| Crystal | Symmetry | Case | Functional | Remark | Result | experiment |
|---|---|---|---|---|---|---|
| CoPd | R-3m | +2% uniaxial strain along [0001], other dimensions held | PBEsol | - | density of states within about 0.2 eV of the Fermi level 1.120 states/eV per atom; mean Fermi velocity 3.523 10⁵ m/s; spin polarisation near the Fermi level -72.95 %; largest spin moment on one atom 1.898 μB; energy relative to the unstrained cell 5.762 meV/atom; uniaxial stress, positive in tension 7.207 GPa | unstrained CoPd (phase not stated): ordered moment 2 μB (for Co, neutron diffraction) |
| SnNiPF | P4/mmm | - | PBEsol | - | density of states within about 0.2 eV of the Fermi level 1.069 states/eV per atom; mean Fermi velocity 2.244 10⁵ m/s; spin polarisation near the Fermi level -81.73 %; shear modulus (Hill average) 27.79 GPa; Young's modulus (Hill average) 75.01 GPa; elastic constant C11 92.76 GPa | - |
| Sr2CuO2Br2 | I4/mmm | +2.25% uniaxial strain along [001] | r2SCAN+D3(BJ) | - | density of states within about 0.2 eV of the Fermi level 0.119 states/eV per atom; energy relative to the unstrained cell 0.518 meV/atom; uniaxial stress, positive in tension 0.458 GPa | - |
| diantimony tetroxide (SbO2) | I4_1/amd | - | PBEsol | - | density of states within about 0.2 eV of the Fermi level 0.228 states/eV per atom; energy relative to the C2/c structure 211.8 meV/atom | - |
| ruthenium diboride (RuB2) | Pmmn | +2.4% biaxial strain in the (001) plane | r2SCAN+rVV10 | - | density of states within about 0.2 eV of the Fermi level 0.193 states/eV per atom; energy relative to the unstrained cell 19.21 meV/atom; mean in-plane stress, positive in tension 13.89 GPa | - |
| L10 PdPt | - | - | PBEsol | - | density of states within about 0.2 eV of the Fermi level 1.787 states/eV per atom; mean Fermi velocity 3.437 10⁵ m/s; shear modulus (Hill average) 70.82 GPa; Young's modulus (Hill average) 194.1 GPa; elastic constant C11 370.1 GPa; elastic constant C12 166.5 GPa | - |
| PdAu2In3 | R3m | at 2 GPa | RPBE | - | density of states within about 0.2 eV of the Fermi level 0.383 states/eV per atom | - |
| BiVO3 | P4mm | - | PBEsol | - | density of states within about 0.2 eV of the Fermi level 0.450 states/eV per atom; spin polarisation near the Fermi level 83.23 %; largest spin moment on one atom 1.609 μB | - |
| vanadium(III) oxide chloride (VOCl) | - | nanosheet, +1% biaxial strain in its plane | vdW-DF-C09 | - | density of states within about 0.2 eV of the Fermi level 0.798 states/eV per atom; spin polarisation near the Fermi level 99.99 %; largest spin moment on one atom 1.895 μB; energy relative to the unstrained cell 1.714 meV/atom; mean in-plane stress, positive in tension 1.495 N/m | - |
| FeNiB2 | Amm2 | +2.4% uniaxial strain along [010] | LDA | - | density of states within about 0.2 eV of the Fermi level 0.557 states/eV per atom; mean Fermi velocity 2.190 10⁵ m/s; largest spin moment on one atom 0.514 μB; energy relative to the unstrained cell 3.272 meV/atom; uniaxial stress, positive in tension 5.326 GPa | - |
| tungsten phosphide (WP) | Fm-3m | at 2.5 GPa | LDA (VWN) | - | density of states within about 0.2 eV of the Fermi level 1.063 states/eV per atom | - |
| Hf2Ti2NbN5 | Cm | +2% uniaxial strain along [001] | PBEsol | - | density of states within about 0.2 eV of the Fermi level 0.320 states/eV per atom; energy relative to the unstrained cell 6.186 meV/atom; uniaxial stress, positive in tension 9.290 GPa | - |
| Pd2CoAl | P3m1 | at 2.5 GPa | optB88-vdW | - | density of states within about 0.2 eV of the Fermi level 0.829 states/eV per atom; mean Fermi velocity 3.234 10⁵ m/s; spin polarisation near the Fermi level -41.08 %; largest spin moment on one atom 1.171 μB | - |
| CdSiAsCl | P3m1 | at 6 GPa | vdW-DF-C09 | - | density of states within about 0.2 eV of the Fermi level 0.355 states/eV per atom | - |
| MnFe | P4/mmm | -1.5% biaxial strain in the (100) plane | PBE | doubtful | density of states within about 0.2 eV of the Fermi level 1.529 states/eV per atom; mean Fermi velocity 3.121 10⁵ m/s; energy relative to the unstrained cell 9.098 meV/atom; mean in-plane stress, positive in tension -9.699 GPa | - |
| InLiO | P4/mmm | - | PBE | - | density of states within about 0.2 eV of the Fermi level 0.159 states/eV per atom; mean Fermi velocity 7.544 10⁵ m/s | - |
| Cd3In | I4/mmm | at 8 GPa | PBE | - | density of states within about 0.2 eV of the Fermi level 0.316 states/eV per atom; mean Fermi velocity 14.47 10⁵ m/s | - |
| CsCl-type ScCd | - | - | LDA | - | density of states within about 0.2 eV of the Fermi level 1.122 states/eV per atom; mean Fermi velocity 3.183 10⁵ m/s | - |
| Li4CuAsF3 | P6/mmm | at 3 GPa | revPBE | - | density of states within about 0.2 eV of the Fermi level 0.441 states/eV per atom | - |
| Mn2Co4GeSb | R-3m | - | LDA | doubtful | density of states within about 0.2 eV of the Fermi level 0.614 states/eV per atom | - |
| TaNbCo6 | P-6m2 | +2.4% uniaxial strain along [0001] | PBEsol | - | density of states within about 0.2 eV of the Fermi level 0.980 states/eV per atom; energy relative to the unstrained cell 8.063 meV/atom; uniaxial stress, positive in tension 9.609 GPa | - |
| hcp Co | P63/mmc | - | r2SCAN | - | density of states within about 0.2 eV of the Fermi level 0.745 states/eV per atom; mean Fermi velocity 4.122 10⁵ m/s; spin polarisation near the Fermi level -68.85 %; largest spin moment on one atom 1.909 μB | ordered moment 1.71 μB (powder, for Co) |
| SnMoSe4 | P-6m2 | +0.75% biaxial strain in the (0001) plane | rev-vdW-DF2 | - | density of states within about 0.2 eV of the Fermi level 0.314 states/eV per atom | - |
| Sr2MnReO6 | Fm-3m | - | PBE | doubtful | density of states within about 0.2 eV of the Fermi level 0.370 states/eV per atom; spin polarisation near the Fermi level -16.08 %; largest spin moment on one atom 2.971 μB | - |
| WMo3 | Pmma | +2.4% uniaxial strain along [001] | PBEsol | - | density of states within about 0.2 eV of the Fermi level 0.587 states/eV per atom; energy relative to the unstrained cell 8.390 meV/atom; uniaxial stress, positive in tension 7.879 GPa | - |
| kesterite copper nickel tin sulfide | - | - | PBEsol | - | density of states within about 0.2 eV of the Fermi level 0.707 states/eV per atom; spin polarisation near the Fermi level -13.20 %; largest spin moment on one atom 0.322 μB | - |
| B2NP | R-3m | - | r2SCAN+D3(BJ) | - | density of states within about 0.2 eV of the Fermi level 0.230 states/eV per atom | - |
| TiMoS4 | P-6m2 | - | r2SCAN+D3(BJ) | doubtful | density of states within about 0.2 eV of the Fermi level 0.150 states/eV per atom | - |
| Ni2WSn | Fm-3m | - | PW91 | - | density of states within about 0.2 eV of the Fermi level 1.104 states/eV per atom; mean Fermi velocity 2.740 10⁵ m/s | - |
| Co3NiSiSn | P3m1 | on the lattice of Co3NiSiGe | LDA | - | density of states within about 0.2 eV of the Fermi level 0.844 states/eV per atom | - |
| NbWS4 | - | nanosheet | PBEsol | - | density of states within about 0.2 eV of the Fermi level 0.450 states/eV per atom; mean in-plane Young's modulus of the sheet 119.5 N/m | - |
| CoNiGe2 | Pmn2_1 | +2.25% shear strain between [001] and [010] | r2SCAN | - | density of states within about 0.2 eV of the Fermi level 0.322 states/eV per atom; energy relative to the unstrained cell 2.715 meV/atom; shear stress 2.952 GPa | - |